Comparing methods with experiment: lattice constant a

BaPbF6 (R-3m)
- experiment: 7.45 Å (diffraction)
- calculated, r2SCAN: 7.609 Å
- calculated, HSE06: 7.654 Å
- calculated, PBEsol: 7.61 Å

CeAs (Fm-3m)
- experiment: 6.07 Å (rock salt)
- experiment: 6.06 Å (NaCl type (B1))
- experiment: 6.072 Å (NaCl type)
- experiment: 6.086 Å (NaCl structure)
- calculated, PBEsol: 5.879 Å

cubic perovskite YRh3B
- experiment: 4.163 Å (polycrystal, powder X-ray diffraction)
- experiment: 4.164 Å (diffraction)
- experiment: 4.165 Å (300 K, powder X-ray diffraction)
- experiment: 4.168 Å (powder)
- calculated, PBEsol: 4.149 Å
- calculated, PBE: 4.2 Å
- calculated, r2SCAN: 4.179 Å

Cs2KBiCl6 (Fm-3m)
- experiment: 11.089 Å (powder, joint X-ray and neutron Rietveld refinement)
- calculated, PBEsol: 11.24 Å

LiHF2 (R-3m)
- experiment: 3.003 Å (CsCl2I type)
- calculated, r2SCAN: 2.94 Å
- calculated, PBE: 3.042 Å
- calculated, HSE06: 2.988 Å

B3 AlSb
- experiment: 6.136 Å (zincblende, 298 K)
- experiment: 6.1 Å (298 K)
- experiment: 6.136 Å (sphalerite, 298 K)
- experiment: 6.13 Å (single crystal, 300 K)
- calculated, LDA: 6.129 Å
- calculated, PBEsol: 6.16 Å
- calculated, PBE0: 6.168 Å

SrMnGe (P4/nmm)
- experiment: 4.381 Å (powder, neutron diffraction at low temperature)
- calculated, PBEsol: 3.972 Å

Chevrel phase CeMo6Se8 (R-3)
- experiment: 9.49 Å (rhombohedral, hexagonal axes)
- calculated, PBEsol: 9.307 Å

TbIr2Ge2 (P4/nmm)
- experiment: 4.144 Å
- calculated, PBEsol: 4.171 Å

GdN (Fm-3m)
- experiment: 4.98 Å
- experiment: 4.99 Å (NaCl type)
- calculated, PBE: 4.984 Å
- calculated, PBEsol: 4.925 Å
- calculated, LDA: 4.881 Å

TbAg2Si2 (I4/mmm)
- experiment: 4.13 Å (diffraction)
- calculated, PBEsol: 4.102 Å

MgAl2Ge2 (P-3m1)
- experiment: 4.117 Å (X-ray powder diffraction)
- calculated, r2SCAN: 4.093 Å
- calculated, PBEsol: 4.095 Å

α-PtO2 (P63mc)
- experiment: 3.1 Å (CdI2-type II, doubled c, X-ray powder diffraction)
- calculated, r2SCAN+D3(BJ): 3.128 Å
- calculated, PBE+D3(BJ): 3.145 Å

NpRu2 (Fd-3m)
- experiment: 7.446 Å
- calculated, PBEsol: 7.351 Å

K3YbV2O8 (P-3m1)
- experiment: 5.845 Å (293 K, diffraction)
- calculated, PBEsol: 5.872 Å

Ag4SiO4 (P42/n)
- experiment: 7.317 Å (diffraction)
- calculated, HSE06: 7.372 Å
- calculated, r2SCAN: 7.416 Å